DFT results

r²SCAN gives In₂AlBN₄ (No. 82) (uniaxially strained by +2% along [110]) a volume of 11.3 Å³/atom.
MACE-MPA-0 (machine-learned potential) predicts that Sm₂Rh₆BC (No. 225) has a volume of 15.0 Å³/atom.
BEEF-vdW gives NbAuZn₂ (No. 65) a volume of 16.5 Å³/atom.
r²SCAN gives La₈Se₃O (No. 8) a volume of 32.9 Å³/atom.
PET-OMat-S (machine-learned potential) gives Ta3VW2C3 (P3m1) a volume of 13.0 Å³/atom.
GGA-PBEsol gives ZrS2 (P21/c) a volume of 19.9 Å³/atom.
r²SCAN gives SiC (silicon carbide) (No. 24) (at 20 GPa) a volume of 10.0 Å³/atom. Experiment gives SiC (R3m) at ambient pressure a volume of 10.33 Å³/atom (diffraction).
rev-vdW-DF2 predicts that 2H-tungsten diselenide (No. 194) (biaxially strained by +2.25% in the (0001) plane) has a volume of 21.4 Å³/atom. Experimentally, unstrained WSe2 (P63/mmc) has a volume of 20.26 Å³/atom (diffraction).
DFT-LDA predicts that BaSrAsI (R3m) has a volume of 36.1 Å³/atom.
HSE06+D3 gives C₃BrN (No. 11) a volume of 20.5 Å³/atom.
HSE gives Fe₃Pt₂Ni (No. 123) (remark: doubtful: the cells may be in different spin or electronic states, so their differences needn't come from the stated change) a volume of 13.5 Å³/atom.
AM05 predicts that ordered ZnS₀.₂₅Te₀.₇₅ (No. 121) has a volume of 25.7 Å³/atom.
PET-OMat-S (machine-learned potential) gives PdCd₂Ga (No. 69) a volume of 18.8 Å³/atom.
r²SCAN predicts that CoNiCu4 (P4/mmm) has a volume of 11.2 Å³/atom.
GGA-PBEsol predicts that BaSrSbI (No. 160) has a volume of 41.1 Å³/atom.
TPSS predicts that ordered ZnSe₀.₅Te₀.₅ (No. 31) has a volume of 25.7 Å³/atom.
MACE-MPA-0 (machine-learned potential) predicts that Li2ZnGeTe4 (I-42m) has a volume of 30.4 Å³/atom.
r2SCAN+D4+SOC predicts that ordered In₀.₇₅Al₀.₂₅Sb (No. 115) has a volume of 33.3 Å³/atom.
PET-OMAD-S (machine-learned potential) predicts that La₄O₄TeS (No. 65) has a volume of 20.3 Å³/atom.
GGA-PBEsol predicts that CsK₂SbO₄ (No. 121) (at 5 GPa) has a volume of 18.9 Å³/atom.
AM05 gives ordered PbS₀.₇₅Se₀.₂₅ (No. 12) a volume of 26.5 Å³/atom.
r²SCAN gives Y₃SbBi₂ (No. 164) a volume of 31.0 Å³/atom.
DFT-LDA gives Ta₂O₅ (tantala) (No. 12) (at 6 GPa) a volume of 12.9 Å³/atom. When Ta2O5 (Pmmm) at ambient pressure is measured, the volume is 12.73 Å³/atom (diffraction).
SevenNet-l3i5 (machine-learned potential) predicts that ScLuO₃ (No. 187) has a volume of 16.1 Å³/atom.